Calculated properties

We ran PET-OMat-S (machine-learned potential) on tetragonal BiMg14LiO16 [P4/mmm] (-1% (001) biaxial strain) and found that its volume is 10 Å³ per atom. When cubic AlGaSb2 [F-43m] is calculated with PET-OMAD-S (machine-learned potential), the bulk modulus is 48 GPa. When trigonal GeTi3C3Sn [P3m1] is calculated with rev-vdW-DF2, the density of states within about 0.2 eV of the Fermi level is 0.564 states/eV per atom. Experiment gives Pt2Si (I4/mmm) a volume of 15.49 Å³/atom (diffraction). We ran PBE on hexagonal diplatinum silicide [P63/mmc] and found that its volume is 15 Å³ per atom. We ran PET-OMAD-S (machine-learned potential) on CuPt-ordered GaInAs2 [R3m] and found that its volume is 26 Å³ per atom. When CoAg [Cmmm] is calculated with PET-OMat-S (machine-learned potential), the energy of formation is 0.5 eV per atom. When Hf4ZrC5 [R-3m] (+1% biaxial strain in the (0001) plane) is calculated with PBE, the volume is 13 Å³ per atom. We ran PBE on hexagonal Co6WTa [P-6m2] (-1% (10-10) biaxial strain) (remark: doubtful) and found that its net moment is 0.2 μB per atom. We ran HSE06@PBE on a two-dimensional crystal of antimony telluride (uniaxial Δa/a_0 = +0.8%, with a the shortest lattice vector) and found that its electron affinity is 4.2 eV. We ran CHGNet 0.3.0 (machine-learned potential) on rock salt yttrium bismuthide [Fm-3m] and found that its bulk modulus is 47 GPa. Experimentally, SiC (P63mc) has a hole mass of 1 m_e (4H, 300 K). When 4H-SiC [P63mc] is calculated with r2SCAN, the hole mass (harmonic mean over directions) is 0.586 m_e. Experimentally, MgSnN2 (alloy, Fm-3m) has a band gap of 2.3 eV. We ran rSCAN on rhombohedral magnesium tin nitride [R3m] (remark: doubtful: so small a gap may close between the k-points) and found that its calculated band gap is 0.0 eV. When cubic TaBiBa2O6 [Fm-3m] is calculated with LDA, the volume is 15 Å³ per atom. We ran rigid-ion Morse (force field) on trigonal Zn4MgO5 [P3m1] (+1% (0001) biaxial strain) and found that its energy relative to the unstrained cell is 1.198 meV/atom and its mean in-plane stress, positive in tension is 1.591 GPa. When rhombohedral Ge3Si [R3m] (-1% (10-10) biaxial strain) is calculated with PET-OMAD-S (machine-learned potential), the volume is 22 Å³ per atom. We ran PBEsol on hexagonal PtRu5 [P-6m2] and found that its elastic constant C33 is 609.5 GPa, its elastic constant C44 is 139.8 GPa, its Poisson's ratio (Hill average) is 0.282, its longitudinal speed of sound in a polycrystal is 6.286 km/s, its transverse speed of sound in a polycrystal is 3.464 km/s and its elastic Debye temperature is 481.4 K. We ran PBE on Zn3SSe2 [I-4m2] and found that its volume is 23 Å³ per atom. We ran SCAN on rhombohedral Zr2Hf3N5 [R-3m] and found that its energy of formation is -2.0 eV per atom. We ran Stillinger-Weber (force field) on monoclinic Zn2SSe [Cm] (+5.4% shear, axes [001] and [010]) and found that its energy relative to the unstrained cell is 7.603 meV/atom and its shear stress is 2.097 GPa. When Mg6Zn2BN [P4/mmm] is calculated with MACE-MPA-0 (machine-learned potential), the bulk modulus is 55 GPa. We ran r2SCAN on SnSi2CGe2 [P3m1] (-2% biaxial strain in the (0001) plane) and found that its energy relative to the unstrained cell is 11.59 meV/atom and its mean in-plane stress, positive in tension is -4.946 GPa. We ran rev-vdW-DF2 on monoclinic lead metavanadate [C2/m] (+1.5% (001) biaxial strain) and found that its volume is 15 Å³ per atom. We ran PBE on LiBaLaHf3O9 [P3m1] and found that its volume is 14 Å³ per atom. When hexagonal Pd4GeSi [P-6m2] is calculated with SevenNet-0 (machine-learned potential), the volume is 15 Å³ per atom.